[DFT-PBE] orthorhombic FeCo₂Pt [Pmmm, No. 47] (remark: doubtful: it includes the strain energy of another functional's geometry): ΔHf = -0.03 eV/atom
[DFT (r2SCAN)] Zr2Ni [I4/mcm], (101) surface, 10.0 Å film: DOS within ~0.2 eV of EF = 1.036 states/eV per atom
[PBE+D3(BJ)] hexagonal gallium monosulfide [P6₃mc, No. 186]: cell length a = 3.607 Å, unit-cell edge length c = 30.84 Å, crystal density = 3.892 g cm⁻³, average nearest-neighbor distance = 2.355 Å, average interlayer distance d = 7.709 Å [expt.: GaS (hexagonal, P63/mmc): density = 3.75 g/cm³]
[DFT-PBE] trigonal zinc germanium dinitride [P3m1, No. 156], (112̄0)-oriented surface, 9.5 Å slab: VBM depth below vacuum = 5.08 eV
[PET-OMat-S (machine-learned potential)] cubic ordered Mg₂Sn₀.₅Si₀.₅O₄ [F4̄3m, No. 216], neutral vacant Mg site (Va_Mg), 28-atom cell, μi = μi(pure element): formation energy = 8.29 eV
[rSCAN] alpha-quartz SiO2 [P3121], neutral Li interstitial, 27-atom cell, Si-rich (remark: doubtful: it includes the strain energy of another functional's geometry): formation energy = 1.51 eV
[HSE06@PBE] rhombohedral GaAl₅N₆ [R3, No. 146]: computed maximum gap around the Fermi energy = 5.146 eV, computed energy gap between occupied and unoccupied states = 5.146 eV
[PBE+D3(BJ)] monoclinic HfTaSe₄ [P2/m, No. 10], sheet, thickness of 2 layers: vacuum work function = 4.83 eV
[DFT-PBEsol] hexagonal ordered Ta₀.₅Nb₀.₅N [P6̄m2, No. 187], P replacing N (P_N), on 1 of 18 sublattice sites: cell length a = 2.981 Å, unit-cell edge length c = 5.583 Å, average of the 6 shortest interatomic distances from the doping site = 2.333 Å, per-atom volume change ΔV/V0 = 2.863 %
[DFT-PBEsol] rhombohedral Bi₂FeAlO₆ [R3, No. 146], Ge replacing Bi (Ge_Bi) (site 2 of 2), on 1 of 8 sublattice sites (remark: not the ground state): M_tot per cell = 19 Bohr magnetons, largest local magnetic moment (spin contribution) = 3.928 Bohr magnetons
[DFT-PBE] LiPt [P-6m2], (11-20) surface, 4.1 Å film (remark: doubtful): DOS within ~0.2 eV of EF = 0.883 states/eV per atom
[PBE+D3(BJ)] trigonal ordered MoSe₁.₅Te₀.₅ [P3̄m1, No. 164], neutral vacant Mo site (Va_Mo) (next to 6 Se), periodic cell with 36 atoms: average displacement of first-nearest-neighbor atoms away from the defect site = -0.007 Å, maximum displacement of a host atom from its unrelaxed position = 0.047 Å
[DFT (LDA)] monoclinic TiMoAl₆ [C2/m, No. 12] (remark: doubtful: it includes the strain energy of another functional's geometry): ΔHf = -0.38 eV/atom
[DFT-PBEsol] orthorhombic CuSc [Cmcm, No. 63]: V/N = 17.1 Å^3/atom [expt.: CuSc (Pm-3m): volume = 17.26 Å³/atom (diffraction)]
[PBE+D3(BJ)] WMo3S4Se4 [Pm], neutral Se-on-S antisite (site 2 of 4), 24-atom cell: average displacement of first-nearest-neighbor atoms away from the defect site = 0.022 Å, maximum displacement of a host atom from its unrelaxed position = 0.029 Å
[GFN1-xTB (tight binding)] Mo2SeS3 [Cm] (remark: doubtful: it relaxed to a cell whose proportions differ from the given one's by over 8%): energy relative to the composition-weighted average of MoS₂ and MoSe₂ in their R3m forms = -16.35 meV/atom
[SevenNet-0+D3(BJ) (machine-learned potential)] TiSiO4 [Cmmm]: ΔHf = -2.90 eV/atom
[DFT (LDA)] zinc-blende Si₀.₅Ge₀.₅, (110)-oriented surface, 9.9 Å thick hydrogen-passivated film: computed band gap = 1.01 eV [expt.: Si0.5Ge0.5 (alloy, amorphous): optical gap = 1.45 eV (film, hydrogenated a-Si,Ge:H, about 50 at.% Ge, glow discharge, Tauc plot)]
[PBEsol+D3(BJ)] In2Si2O7 [C2/m]: computed band gap = 3.08 eV
[HSE06@PBE] trigonal In₂AlSb₃ [P3m1, No. 156], (112̄0)-oriented surface, 6.8 Å slab: computed band gap = 0.57 eV
[DFT (LDA)] trigonal Si₂CGe [P3m1, No. 156], (112̄0)-oriented surface, 6.9 Å slab (remark: doubtful: the gap is so narrow that the bands may be crossed or inverted): computed band gap = 0.09 eV
[DFT-PBEsol] rhombohedral ordered Ga₀.₂Al₀.₈P₀.₆As₀.₄ [R3m, No. 160], (112̄0)-oriented surface, 7.9 Å slab: electron affinity χ = 4.38 eV
[revPBE+D3(BJ)] cubic KNaGeF₆ [F4̄3m, No. 216], (110)-oriented surface, 11.7 Å slab (remark: doubtful: it includes the strain energy of another functional's geometry): γ_surf = 0.45 J/m2
[r2SCAN+D3(BJ)] PdNb2S6 [C2/m], sheet, 1 layer: cleavage energy = 0.44 J/m2
[MACE-MPA-0 (machine-learned potential)] orthorhombic ordered Co₂Hf₀.₅Zr₀.₅Si₀.₅Ge₁.₅ [Amm2, No. 38]: V/N = 14.3 Å^3/atom
[DFT (r2SCAN)] orthorhombic ordered Sn₀.₇₅Si₀.₂₅O₂ [Immm, No. 71]: ΔHf = -2.06 eV/atom
[DFT (r2SCAN)] orthorhombic ordered Cd₀.₅Zn₀.₅O [Pmn2₁, No. 31]: V/N = 13.7 Å^3/atom
[PET-OMAD-S (machine-learned potential)] rhombohedral NaScSTe [R3m, No. 160], (112̄0)-oriented surface, 6.0 Å slab: γ_surf = 0.66 J/m2
[DFT (r2SCAN)] B2 W₀.₅Mo₀.₅, (110)-oriented surface, 4.4 Å slab: DOS within ~0.2 eV of EF = 0.966 states/eV per atom
[PBE+D4] ordered Mg₀.₂₅Cd₀.₇₅I₂, sheet (remark: doubtful: it includes the strain energy of another functional's geometry): ΔHf = -0.95 eV/atom
[HSEsol] monoclinic ordered Ge₁.₅Si₁.₅N₄ [Pm, No. 6]: computed maximum gap around the Fermi energy = 4.678 eV, computed energy gap between occupied and unoccupied states = 4.678 eV
[PET-MAD-S 1.6 (machine-learned potential)] cubic ordered In₀.₇₅Ga₀.₂₅Sb [P4̄3m, No. 215]: G_Hill = 21.66 GPa, polycrystalline Young's modulus (Hill) = 55.74 GPa, stiffness matrix element C11 = 62.58 GPa, stiffness matrix element C12 = 34.08 GPa, stiffness matrix element C44 = 28.68 GPa, highest phonon frequency at q = 0 for the cell used in the calculation = 192.6 1/cm